Calculated properties

TaGeNi12Ga2 (space group I4/mmm) was studied in MACE-MPA-0 (machine-learned potential), where its lowest optical-branch frequency at the BZ center (negative for an imaginary mode) equals 100.4 1/cm.
Zr2VNiGe2 (space group P-4m2, no. 115) was studied in DFT-HSE06, where its N(E) within ~0.2 eV of E_F equals 0.380 states/eV per atom, its spin polarisation of the electronic states near the Fermi level equals -3.96 % and its maximum local spin moment equals 1.753 μ_B.
Within DFT-r2SCAN, ZrRuFeSn (space group P-43m) is found to have an E_form of -0.3 eV/atom.
Mg3SnSi2O8 (space group C2/m) (+2% biaxial strain in the (100) plane) was studied in SevenNet-0 (machine-learned potential), where its elastic strain energy equals 5.226 meV/atom and its average of the two in-plane principal stresses (tension taken as positive) equals 3.330 GPa.
Within DFT-r2SCAN, Ba3Sc2Cr2As2O5 (space group I4/mmm, no. 139) is found to have an E_form of -2.5 eV/atom.
S (space group P21/c, no. 14) was studied in rev-vdW-DF2 (remark: doubtful), where its hole effective mass m_h* harmonically averaged over directions equals 1.604 m_0.
Within DFT-PBEsol, MnZnS2 (space group P3m1, no. 156) (spin-paired calculation) is found to have a total energy relative to the ferromagnetically initialized calculation of 757.9 meV per Mn atom.
LuTaSe4 (space group P2/c, no. 13) was studied in DFT-HSE06, where its conduction-band effective mass equals 1.13 m_0.
Within DFT-r2SCAN, TaNb3As4Se4 (space group C2) (at 5 GPa) is found to have a N(E) within ~0.4 eV of E_F of 0.544 states/eV per atom.
Within GLLB-SC, Hf2TiSiO8 (space group P2/m, no. 10) (at 6 GPa) is found to have a conduction-band effective mass of 1.71 m_0.
Within GFN1-xTB (tight binding), HfPt7 (space group Fm-3m) is found to have a bulk modulus B of 149 GPa.
Within HISS+SOC, NaNbTe2 (space group P-6m2, no. 187) is found to have a theoretical lowest direct bandgap of 0.961 eV, a hole effective mass m_h* harmonically averaged over directions of 0.322 m_0, a Hill shear modulus of 27.72 GPa, an E_VRH of 70.74 GPa, an elastic constant C11 of 107.7 GPa and an elastic constant C12 of 28.11 GPa.
Within DFT (LDA), TiNb2NiCu6 (space group P4mm, no. 99) is found to have an E_form of 0.0 eV/atom.
Within PET-OMat-S (machine-learned potential), TaTi5Co2 (space group P-4m2, no. 115) (remark: doubtful: the cell is unstable against strain in DFT) is found to have a Hill shear modulus of 31.92 GPa, an E_VRH of 89.08 GPa, an elastic constant C11 of 192.6 GPa, an elastic constant C12 of 109.7 GPa, an elastic constant C13 of 112.9 GPa and an elastic constant C33 of 222.6 GPa.
Within MACE-MPA-0 (machine-learned potential), Co2WSi3 (space group P-4m2, no. 115) is found to have an E_form of -0.3 eV/atom.
ZnPo (space group P63mc, no. 186) (+2% equibiaxial strain in (0001)) was studied in DFT-HSE06, where its volume per atom equals 33 A^3/atom. As measured, unstrained ZnPo (F-43m) has a volume of 31.39 Å³/atom (diffraction).
Rb2CsNbO4 (space group Aem2, no. 39) was studied in DFT-HSE06, where its theoretical band gap equals 4.7 eV.
MoPd4 (space group I4/m) was studied in WC, where its N(E) within ~0.2 eV of E_F equals 0.837 states/eV per atom.
Cs3K2AgSb2 (space group R-3m) (-3.6% biaxial strain in the (10-10) plane) was studied in evGW0@PBEsol, where its theoretical lowest direct bandgap equals 2.382 eV.
In3Te4 (space group R-3m, no. 166) ([11-20], [0001] shear strain component = +6.75%) was studied in r2SCAN+D3(BJ), where its N(E) within ~0.2 eV of E_F equals 0.194 states/eV per atom, its elastic strain energy equals 4.476 meV/atom and its shearing stress (τ) equals 0.654 GPa.
InB3N3P (space group Amm2) (at 4 GPa) was studied in GFN1-xTB (tight binding) (remark: doubtful: it relaxed to a cell whose proportions differ from the given one's by over 8%), where its volume per atom equals 14 A^3/atom.
Within DFT-HSE06, Cu2CdSiSe2Te2 (space group Fmm2) (-2.25% biaxial strain in the (100) plane) is found to have a maximum first-shell Cu–neighbour separation r_max of 2.557 Å and an ε_⊥ (normal to the (100) plane) of 1.936 %.
Within B3PW91, SrMoS4 (space group I41/amd, no. 141) is found to have a theoretical band gap of 2.3 eV.
Within PET-OMat-S (machine-learned potential), ScIrCoSn (space group F-43m) is found to have a lowest optical-branch frequency at the BZ center (negative for an imaginary mode) of 142.0 1/cm.